DFT-r2SCAN predicts that SiBCP (#156) has a theoretical energy band gap of 1.56 eV. DFT-r2SCAN gives Li5Cu2Al2(0001) surface (#164) a WF of 2.76 eV. r²SCAN+U predicts that CaCoTi2O6 (P42/nmc) has a shear modulus G of 118 GPa and an E-modulus of 298 GPa. DFT-r2SCAN gives HfTiSi (Fmmm) a crystallographic density D_x of 8.28 g/cm3, a crystal binding energy relative to isolated atoms of 5.95 eV atom⁻¹ and an electronic density of states at the Fermi level N(E_F) of 0.412 per eV per atom. r²SCAN+rVV10 predicts that Mg3Zr4N7 (C2/m) has a 1064 nm reflectivity contrast between light polarizations of 33 points. r²SCAN+U with independent particles and r²SCAN+U's gap, at long wavelengths predicts that BaCuO2 (Cmcm) has an IPA birefringence Δn(0) in the static limit of 0.814 and a long-wavelength refractive index (IPA) of 2.36. DFT-r2SCAN predicts that LaPd3Se4(110) surface (#223) has a surface energy σ of 0.68 J/m^2. r²SCAN+U gives Sr2CrVO6 (#225) a volume per atom of 11.3 Å3/atom. anisotropic Eliashberg theory in r²SCAN predicts that ZrMoGe4 (#123) has a superconducting transition temperature from anisotropic Eliashberg theory with the r2SCAN functional of 2.9 K. DFT-HSE06 gives Cu2ZnSnS4 (copper zinc tin sulphide) (#31) a volume per atom of 20.2 Å3/atom. As measured, Cu2ZnSnS4 (I-4) has a volume of 20.02 Å³/atom (293 K, diffraction). HSE06 with spin-orbit coupling, on the junction's k-mesh gives CdZnGa3As3S2 (#31) a theoretical E_g of the junction material (with SOC) of 1.27 eV. DFT-r2SCAN predicts that Y3Ga3Cr2O12 (#230) (remark: the magnetic order is undecided) has a maximum local magnetic moment of 2.45 μB, a saturation magnetization of 0.00 T and an energy change from FM to the most stable non-FM ordering of -1 meV per magnetic atom. DFT-r2SCAN gives Y2Be2SiO7 (#113) (remark: without LO-TO splitting) a highest optical phonon frequency at Γ of 1023 cm^-1. DFT-r2SCAN gives Ir4Si (#65) a total magnetic moment per atom of 0.00 μB/atom. HSEsol predicts that Pb2CdMn2Se3Br4 (C2/m) has a theoretical energy band gap of 2.84 eV. rev-vdW-DF2 gives Li3(O2)F (R-3m) a crystallographic density D_x of 2.40 g/cm3 and a formation energy with respect to competing phases of 22 meV/atom.